First-principles data

[DFT (r2SCAN)] BaBi2MgOSr2 (I4mm, No. 107): mean atomic volume = 32.6 A^3/atom
[hybrid DFT (HSE06)] Ba2Mg2Sb3 (C2/m, No. 12): mean atomic volume = 34.3 A^3/atom
[SevenNet-0 (machine-learned potential)] lead zinc tungstate (I4/m, No. 87), at 6 GPa: mean atomic volume = 12.8 A^3/atom
[DFT-PBEsol] NbCr4Al3 (P4/mmm): mean atomic volume = 13.9 A^3/atom
[DFT-PBEsol] HfNO2Y (I212121, No. 24): mean atomic volume = 12.8 A^3/atom
[DFT-PBEsol] Ba4NbNiO8 (Cmmm, No. 65): mean atomic volume = 15.0 A^3/atom
[DFT (r2SCAN)] AgCd2GaS4 (Pm, No. 6): mean atomic volume = 23.8 A^3/atom [experiment: AgCd2GaS4 (Pmn21): volume 23.30 Å³/atom (293 K, diffraction)]
[DFT (LDA)] Au8In (I4/mmm): mean atomic volume = 17.1 A^3/atom
[DFT (r2SCAN)] CuF2O2PbSr (Cmcm, No. 63): mean atomic volume = 14.7 A^3/atom
[Stillinger-Weber (force field)] ordered Cd0.2Zn0.8S0.2Se0.8 (I-4m2, No. 119): mean atomic volume = 23.1 A^3/atom
[PET-OMAD-S (machine-learned potential)] ordered Cd0.25Hg0.25Zn0.5S (Ama2, No. 40): mean atomic volume = 21.9 A^3/atom
[CHGNet 0.3.0 (machine-learned potential)] Pb3SnTe4 (C2/m), +0.5% biaxial strain in the (001) plane: mean atomic volume = 34.9 A^3/atom
[PET-OMat-S (machine-learned potential)] Ru2Si (P63/mmc): mean atomic volume = 13.4 A^3/atom
[DFT-PBEsol] ordered MgSn0.5Si0.5N2 (I-42m, No. 121), +1% uniaxial strain along [001]: mean atomic volume = 12.1 A^3/atom
[DFT-PBEsol] Ag2AlGaTe4 (I-4): mean atomic volume = 29.9 A^3/atom
[DFT-PBEsol] LaAuCu2 (Amm2): mean atomic volume = 18.6 A^3/atom
[DFT-PBEsol] AgCd2SbSe4 (Cm, No. 8): mean atomic volume = 27.2 A^3/atom
[DFT-PBEsol] Co4Ir2MoNb (Amm2, No. 38): mean atomic volume = 12.5 A^3/atom
[DFT (r2SCAN)] Ga4Ni (P3121, No. 152): mean atomic volume = 16.0 A^3/atom
[DFT (LDA)] V3Mo5 (Im-3m): mean atomic volume = 14.0 A^3/atom
[r²SCAN+D3(BJ)] C30H18 (C2/c), at 8 GPa: mean atomic volume = 7.8 A^3/atom [experiment: C30H18 (C2/c) at ambient pressure: volume 10.65 Å³/atom (296 K, diffraction)]
[DFT (r2SCAN)] Ca2S6SnZr (P21/c, No. 14), -0.8% biaxial strain in the (001) plane: mean atomic volume = 22.0 A^3/atom
[DFT-PBEsol] HfFe6Ge6 (P6/mmm), -1.6% biaxial strain in the (10-10) plane: mean atomic volume = 12.8 A^3/atom [experiment: unstrained HfFe6Ge6 (P6/mmm): volume 13.48 Å³/atom (diffraction)]
[MS0] ordered Mg0.5Cd0.5S (P-4m2, No. 115): mean atomic volume = 24.1 A^3/atom
[r²SCAN+D3(BJ)] ordered BiSbS0.5Te2.5 (R3m, No. 160), +2% uniaxial strain along [11-20]: mean atomic volume = 32.3 A^3/atom
[DFT (r2SCAN)] C4TaTiW2 (P2/m, No. 10): mean atomic volume = 10.5 A^3/atom
[DFT-PBEsol] I5In4Na (R-3m, No. 166), +2.4% biaxial strain in the (0001) plane: mean atomic volume = 38.8 A^3/atom
[PET-MAD-S 1.6+D3(BJ) (machine-learned potential)] LiClF6 (R-3): mean atomic volume = 12.8 A^3/atom
[DFT-PBEsol] BaCaPb4 (Pnma), +4.5% biaxial strain in the (010) plane: mean atomic volume = 34.2 A^3/atom
[rVV10] C4H6I2N2Zn (Cmcm, No. 63), at 8 GPa: mean atomic volume = 12.3 A^3/atom [experiment: C4H6I2N2Zn (Cmcm) at ambient pressure: volume 17.37 Å³/atom (220 K, diffraction)]
[rVV10] C4N5Se3 (P-1, No. 2): mean atomic volume = 14.6 A^3/atom
[DFT-PBEsol] Ge4Ir7Ni (C2/m, No. 12): mean atomic volume = 13.9 A^3/atom